Calculated properties

r²SCAN predicts that Al₇Be₂Pt₆ in #164 has a cell volume per atom of 15.2 A^3/atom.
r²SCAN predicts that Pt₃Sc₂Zn in #129 has a cell volume per atom of 16.4 A^3/atom.
r²SCAN predicts that C₂KNa in #198 has a cell volume per atom of 22.5 A^3/atom.
r2SCAN+U gives NaO₅V₂ in #63 a cell volume per atom of 14.0 A^3/atom. Experimentally, NaO5V2 (Pmmn) has a volume of 12.12 Å³/atom (diffraction).
PBE predicts that BaBe2SbAs in P4/mmm has a cell volume per atom of 22.1 A^3/atom.
r²SCAN predicts that CuEuSb in #194 has a cell volume per atom of 24.7 A^3/atom.
r²SCAN predicts that AgF₆Zr in #139 has a cell volume per atom of 18.9 A^3/atom.
r2SCAN+rVV10 gives SbF5 in P63/mmc a cell volume per atom of 15.7 A^3/atom.
PBE predicts that B₁₂Be₃Sc₅ in #187 has a cell volume per atom of 9.3 A^3/atom.
r2SCAN+rVV10 predicts that Cs₃GdSe₃ in #176 has a cell volume per atom of 50.0 A^3/atom.
PBE gives LiPd₃ in #221 a cell volume per atom of 14.6 A^3/atom.
r2SCAN+U gives Li2FeSiO4 in Pc a cell volume per atom of 10.4 A^3/atom. When Li2FeSiO4 (Pmn21) is measured, the volume is 10.44 Å³/atom (diffraction).
PBE predicts that GdScVB6 in Pmma has a cell volume per atom of 10.1 A^3/atom.
r2SCAN0 predicts that AlLiO₂ in #186 has a cell volume per atom of 7.9 A^3/atom. Experiment gives AlLiO2 (P41212) a volume of 10.52 Å³/atom (diffraction).
r2SCAN+U predicts that Rb4CrO(CO3)2(HCO3) in Pm has a cell volume per atom of 14.9 A^3/atom.
r²SCAN predicts that KNiO₂ in #92 has a cell volume per atom of 15.1 A^3/atom.
r2SCAN+rVV10 predicts that EuGe in #63 has a cell volume per atom of 25.7 A^3/atom.
r2SCAN+U gives cubic double perovskite MnMoO₆Sr₂ a cell volume per atom of 12.9 A^3/atom. In experiments on MnMoO6Sr2 (P21/c), the volume is 12.81 Å³/atom (diffraction).
r²SCAN predicts that M'-type LuO₄Ta has a cell volume per atom of 11.9 A^3/atom. Measurements on LuO4Ta (P2/c) find a volume of 11.92 Å³/atom (diffraction).
r2SCANh predicts that CrF₂ in #14 has a cell volume per atom of 13.0 A^3/atom. In experiments on it, the volume is 12.96 Å³/atom (diffraction).
r²SCAN gives EuPt₂ in #194 a cell volume per atom of 19.5 A^3/atom. Experimentally, EuPt2 (Fd-3m) has a volume of 19.25 Å³/atom (diffraction).
r2SCAN+rVV10 gives Cd₂F₂I₄Ra in #166 a cell volume per atom of 31.7 A^3/atom.
r2SCAN+D4 predicts that Cl₆O₄S₅ in #5 has a cell volume per atom of 22.1 A^3/atom.
r²SCAN gives Cu₄S₅Sc₂ in #36 a cell volume per atom of 17.0 A^3/atom.